DFT results

ordered Ge<sub>0.75</sub>Si<sub>1.25</sub>C (Pm, #6) / MACE-MPA-0 (machine-learned potential) (remark: doubtful: it relaxed to a cell whose proportions differ from the given one's by over 8%) / V/N: 14 Å^3/atom
Fe2 Ni1 Pt1 (Pmmm, #47) / DFT-PBEsol / V/N: 12 Å^3/atom
C1 Ge1 Pb1 Sn1 (P-4m2, #115), (001)-plane biaxial strain: -1.6% / PBE+D3(BJ) / V/N: 24 Å^3/atom
3R-AgScO<sub>2</sub> / PET-OMat-S (machine-learned potential) / V/N: 14 Å^3/atom
Cl1 K1 S4 (F-43m, #216), at 4.5 GPa / PET-OMat-S (machine-learned potential) / V/N: 29 Å^3/atom
O2 Zr1 (P4<sub>2</sub>/nmc, #137), uniaxial strain ε = +0.5% along [110] / PET-OMat-S (machine-learned potential) / V/N: 12 Å^3/atom [observed: unstrained O2 Zr1 (P42/nmc): volume 11.16 Å³/atom (diffraction)]
O4 Te1 Zn1 (F-43m, #216) / MACE-MPA-0+D3(BJ) (machine-learned potential) / V/N: 28 Å^3/atom
Al3 As1 N1 P1 (Imm2, #44) / PET-MAD-S 1.6 (machine-learned potential) / V/N: 17 Å^3/atom
Al1 Co1 Ru1 Sn1 (P4mm, #99), (001)-plane biaxial strain: -1% / DFT-PBE / V/N: 14 Å^3/atom
Ge1 S1 Sr3 (P3m1, #156), (0001)-plane biaxial strain: +3% / SevenNet-l3i5 (machine-learned potential) / V/N: 36 Å^3/atom
ordered In<sub>0.75</sub>Ga<sub>0.25</sub>P (P-43m, #215) / PET-OMat-S (machine-learned potential) / V/N: 25 Å^3/atom
ordered Ga<sub>0.5</sub>Al<sub>0.5</sub>N (P3m1, #156), (0001)-plane biaxial strain: -0.75% / DFT-PBE / V/N: 11 Å^3/atom
ordered In<sub>0.5</sub>GaAl<sub>0.5</sub>O<sub>3</sub> (R3, #146), (0001)-plane biaxial strain: -1% / MACE-MPA-0+D3(BJ) (machine-learned potential) / V/N: 10 Å^3/atom
F1 Sb1 Sr2 (P4/mmm, #123) / DFT-PBE / V/N: 30 Å^3/atom
Hf1 O4 Si1 (P-4m2, #115) / DFT-PBE / V/N: 10 Å^3/atom [observed: Hf1 O4 Si1 (I41/amd): volume 10.73 Å³/atom (diffraction)]
Al1 O4 Ta1 (I4<sub>1</sub>/amd, #141) / DFT-r2SCAN / V/N: 11 Å^3/atom [observed: Al1 O4 Ta1 (C2/m): volume 11.73 Å³/atom (diffraction)]